Calculated properties

Calculations on Al2 N1 P1 (space group Pmc2_1) (-1% isotropic strain within the (010) plane) with DFT (PBEsol) (remark: without LO-TO splitting) yield a highest phonon wavenumber at q = 0 (without LO–TO splitting) of 676 cm-1. Calculations on Na6 S2 Se1 (space group I4/mmm) with DD-RSH-CAM yield a calculated electronic band gap of 4.32 eV. With DFT-LDA, we obtain for full-Heusler Co2MnGa a mean atomic volume of 10.8 A^3/atom. With DFT (PBEsol), we obtain for ordered AlSb0.75As0.25 (space group Pm-3m) a mean atomic volume of 21.9 A^3/atom. Calculations on wurtz-stannite Ag2CdSiS4 (+1.6% biaxial strain parallel to (010), zero out-of-plane strain) with mTASK yield a calculated smallest direct gap of 2.649 eV. In experiments on unstrained Ag2CdSiS4 (Pmn21), the band gap is 2.56 eV (powder, diffuse reflectance). With DFT (PBEsol), we obtain for Ta2SbAsO10 (space group P-4) (remark: doubtful: two programs disagree under PBEsol) a low-frequency dielectric constant of 24.8. Calculations on MgTe (space group R-3m) (+1% uniaxial strain along [11-20]) with DSH yield a calculated smallest direct gap of 3.631 eV. Experimentally, unstrained MgTe (F-43m) has a band gap of 3.6 eV. With PET-OMat-S (machine-learned potential), we obtain for half-Heusler MgPtSb (space group F-43m) (+1% biaxial strain parallel to (110), zero out-of-plane strain) a strain energy per atom of 2.431 meV/atom and a half-trace of the in-plane stress tensor (compression negative) of 1.775 GPa. Calculations on Al1 B1 N2 (space group R3m) (at 4.5 gigapascals) with B1WC yield a calculated electronic band gap of 4.40 eV. With MACE-MPA-0 (machine-learned potential), we obtain for calcium hafnate (CaHfO3) (space group R-3) a formation enthalpy of -3.54 eV/atom. Measurements on CaHfO3 (Pnma) find a formation enthalpy of -425.1 kcal/mol (298 K). With HISS, we obtain for Br2 Pb2 Te1 (space group R-3m) (constrained to the Pb2SeBr2 lattice) a calculated smallest direct gap of 2.399 eV. With r²SCAN+rVV10, we obtain for Ge1 Hf1 S6 Zr1 (space group P3m1) (remark: without LO-TO splitting) a highest phonon wavenumber at q = 0 (without LO–TO splitting) of 377 cm-1. Calculations on Cu2HgSiSTe2Se (space group Cm) with r2SCAN meta-GGA yield a lowest ω_opt(Γ) (< 0 if imaginary) of 22.44 cm-1. Calculations on lanthanum diselenide (LaSe2) (space group P2_1/c) with r²SCANh yield a calculated smallest direct gap of 1.472 eV. Calculations on In2Al3As3Bi2 (space group Imm2) with DFT (PBEsol) yield a lowest ω_opt(Γ) (< 0 if imaginary) of 20.97 cm-1. Calculations on C1 Mo4 N1 Si2 (space group P-3m1) with r²SCAN+SOC yield a calculated electronic band gap of 0.00 eV. Calculations on ordered Cd0.8Zn0.2O (space group I4) with MACE-MPA-0 (machine-learned potential) yield a formation enthalpy of -1.19 eV/atom. Calculations on Ca1 Cl2 Hg1 (space group R-3m) with DFT-LDA (remark: doubtful: it relaxed to a cell whose proportions differ from the given one's by over 8%) yield a calculated electronic band gap of 2.94 eV. With r2SCAN meta-GGA, we obtain for Mg2 Ni1 Sc2 (space group I4/mmm) a mean atomic volume of 20.1 A^3/atom. Calculations on Ag2 Cs1 Fr1 Te2 (space group P-3m1) with DFT (PBEsol) yield a harmonic average of the effective mass of holes over crystal directions of 0.116 m_e, a shear modulus (VRH average) of 14.76 GPa, a Young's modulus E in the Hill approximation of 37.43 GPa, an elastic constant C11 of 63.28 GPa and an elastic constant C12 of 29.44 GPa. With GAM, we obtain for copper aluminum sulfide (CuAlS2) (space group P6_3/mmc) ([11-20] axis strained uniaxially by +2.4%) a mean atomic volume of 19.3 A^3/atom. When unstrained CuAlS2 (I-42d) is measured, the volume is 18.57 Å³/atom (diffraction). With r²SCAN+D4, we obtain for Cd1 Cl6 Cs2 Sr1 (space group Fm-3m) (+0.8% isotropic strain within the (110) plane) a calculated smallest direct gap of 4.916 eV. Calculations on P2 Sc1 Ti1 (space group R-3m) (at 10 gigapascals) with HSE06 hybrid DFT (remark: without LO-TO splitting) yield a highest phonon wavenumber at q = 0 (without LO–TO splitting) of 425 cm-1. With r2SCAN meta-GGA, we obtain for Br1 Cl5 Cs2 Pb2 (space group Cm) a formation enthalpy of -1.75 eV/atom.